First-principles data

Au₃Ga₆Pd (space group No. 156), at p = 16 GPa; DFT-r2SCAN; relative volume change: -11.10 %
Ru4Ag2CuNi5 (space group Cm), Cm order with 44% unlike pairs; DFT-HSE06 (remark: doubtful: it includes the strain energy of another functional's geometry); formation energy: 0.30 eV/atom
Au5CoCu4Bi2 (space group Cm); DFT-PBEsol (remark: not the ground state); magnetization M: 0.12 μ_B/atom
Al₃Ga₂P₈Sc₃ (space group No. 35); DFT-r2SCAN; mean atomic volume: 22.5 A^3/atom
MnFeAu4Zn2 (space group P4/mmm); DFT-PBEsol; formation energy: -0.05 eV/atom
H₄MnNS₆Sb₃ (space group No. 146); DFT-HSE06; mass density: 3.443 g/cm³; ⟨dNN⟩: 1.956 Å; unit-cell parameter a: 9.687 Å; lattice constant c: 11.23 Å; ⟨d⟩ from the Sb site to its 3 NNs: 2.458 Å
C52H46O4 (space group P-1), at 2 GPa; rev-vdW-DF2; calculated min. direct gap: 1.842 eV
SiSnTaZr (space group No. 156); DFT-r2SCAN; mean atomic volume: 20.5 A^3/atom
ZrW2SeS5 (space group Cm); DFT-r2SCAN; calculated band gap: 0.00 eV
Si₄TiWZr₂ (space group No. 6), +0.75% (001) biaxial strain; DFT-PBEsol; D(E) averaged from about 0.2 eV below to about 0.2 eV above EF: 0.555 states/eV per atom; total energy per atom referenced to zero strain: 1.579 meV atom⁻¹; mean in-plane stress σ∥ (positive = tensile): 2.101 GPa
C₁₀H₄F₂O₂S (space group No. 62); HSE06+D3; mean atomic volume: 11.4 A^3/atom; vs measured: volume 11.22 Å³/atom (120 K, diffraction)
Fe₃MnNi₈ (space group No. 69), +4.5% shear deformation between [001] and [010]; MACE-MPA-0 (machine-learned potential); total energy per atom referenced to zero strain: 9.509 meV atom⁻¹; shearing stress (τ): 5.994 GPa